Calculated properties

When KDP-type monoammonium arsenate is calculated with vdW-DF2, the volume per atom is 9.9 Å^3/atom. Measurements on it find a volume of 9.53 Å³/atom (diffraction). We ran revPBE+D3 on roaldite (tetrairon mononitride) and found that its volume per atom is 10.6 Å^3/atom. Measurements on Fe4N (P-43m) find a volume of 10.89 Å³/atom (diffraction). When tetragonal SrC2 (I4/mmm) is calculated with optB86b-vdW, the volume per atom is 18.7 Å^3/atom. As measured, it has a volume of 19.09 Å³/atom (diffraction). We ran rVV10 on PbCl2-type thorium disulphide (Pnma, no. 62) and found that its volume per atom is 23.2 Å^3/atom. Experimentally, ThS2 (Pnma) has a volume of 22.29 Å³/atom (diffraction). When Sn4Ba8S15 (Pca21, no. 29) is calculated with B3LYP, the volume per atom is 31.4 Å^3/atom. We ran vdW-DF-cx on hcp elemental gadolinium and found that its volume per atom is 30.9 Å^3/atom. Experimentally, it has a volume of 33.10 Å³/atom (diffraction). We ran vdW-DF3-opt2 on zinc-blende gallium monoarsenide and found that its volume per atom is 23.2 Å^3/atom. When it is measured, the volume is 22.59 Å³/atom (diffraction). When α-samarium metal is calculated with revTPSS, the volume per atom is 32.5 Å^3/atom. Experiment gives Sm (R-3m) a volume of 33.12 Å³/atom (diffraction). When C15 Ru2La is calculated with r2SCAN+D4, the volume per atom is 18.7 Å^3/atom. In experiments on it, the volume is 19.05 Å³/atom (diffraction). When L21 FeCo2Si is calculated with r2SCAN+rVV10, the volume per atom is 10.9 Å^3/atom. When α-gallium(III) fluoride is calculated with revPBE+D3, the volume per atom is 12.1 Å^3/atom. In experiments on it, the volume is 11.77 Å³/atom (293 K, diffraction). When B20 cobalt monosilicide is calculated with OFR2, the volume per atom is 10.5 Å^3/atom. We ran PBEsol on tetragonal yttrium(III) phosphate and found that its volume per atom is 11.9 Å^3/atom. In experiments on it, the volume is 11.94 Å³/atom (diffraction). We ran vdW-DF3-opt2 on Ti5Sr2Ba3O15 (C2/m, no. 12) and found that its volume per atom is 12.4 Å^3/atom. We ran r2SCANh on rhombohedral dibismuth triselenide and found that its volume per atom is 30.1 Å^3/atom. Experimentally, Bi2Se3 (R-3m) has a volume of 28.38 Å³/atom (diffraction). When PtAs2 (Pa-3) is calculated with HSE06+D3, the volume per atom is 17.2 Å^3/atom. Experimentally, it has a volume of 17.70 Å³/atom (diffraction). We ran r2SCANh on Li2TiGeO5 (P4/nmm) and found that its volume per atom is 10.7 Å^3/atom. When PbO-type ferrous telluride is calculated with r2SCAN+D3 (remark: D3 may have made this false), the volume per atom is 25.2 Å^3/atom. Measurements on FeTe (P63/mmc) find a volume of 17.67 Å³/atom (diffraction). When Zn2In2S5 (R3m) is calculated with r2SCAN+D4, the volume per atom is 21.8 Å^3/atom. Experimentally, it has a volume of 22.00 Å³/atom (diffraction). We ran HSEsol on C15 ytterbium dialuminide and found that its volume per atom is 20.6 Å^3/atom. When In3Lu5 (P63/mcm, no. 193) is calculated with PBE, the volume per atom is 27.3 Å^3/atom. We ran BLYP on antimony arsenide (SbAs) (R3m, no. 160) (remark: it relaxed far from the starting structure) and found that its volume per atom is 72.7 Å^3/atom. Measurements on SbAs (R-3m) find a volume of 25.35 Å³/atom (diffraction). When MgZn2-type Os2Sc is calculated with r2SCAN+rVV10, the volume per atom is 16.4 Å^3/atom. When HgTlCl3 (Pnma, no. 62) is calculated with revPBE+D3 (remark: D3 may have made this false), the volume per atom is 30.8 Å^3/atom. When CdCl2-type nickelous chloride (R-3m, no. 166) is calculated with vdW-DF-cx, the volume per atom is 19.4 Å^3/atom. As measured, NiCl2 (R-3m) has a volume of 20.31 Å³/atom (diffraction). We ran r2SCAN0 on Rb2Zn3(SeO3)4 (P21/c) and found that its volume per atom is 17.5 Å^3/atom. In experiments on it, the volume is 17.32 Å³/atom (293 K, diffraction). When wolframite-type magnesium molybdate (P2/c, no. 13) is calculated with PBE+U, the volume per atom is 11.2 Å^3/atom. In experiments on MgMoO4 (C2/m), the volume is 13.23 Å³/atom (293 K, diffraction). We ran BEEF-vdW on strontium magnesium tetrafluoride (SrMgF4) (P21, no. 4) and found that its volume per atom is 14.3 Å^3/atom. Experimentally, SrMgF4 (P21) has a volume of 13.20 Å³/atom (150 K, diffraction). When alpha-manganous sulfate is calculated with optB86b-vdW, the volume per atom is 12.0 Å^3/atom. Experiment gives it a volume of 12.09 Å³/atom (diffraction). When L12-ordered Pt3Co is calculated with LDA, the volume per atom is 13.7 Å^3/atom. Experimentally, Pt3Co (Pm-3m) has a volume of 14.06 Å³/atom (diffraction). We ran r2SCANh on AgCs2F4 (Cmce, no. 64) and found that its volume per atom is 21.2 Å^3/atom. Experimentally, AgCs2F4 (I4/mmm) has a volume of 21.27 Å³/atom (diffraction). When WCoBa2O6 (Fm-3m, no. 225) is calculated with r2SCANh, the volume per atom is 13.3 Å^3/atom. Experiment gives it a volume of 13.33 Å³/atom (diffraction).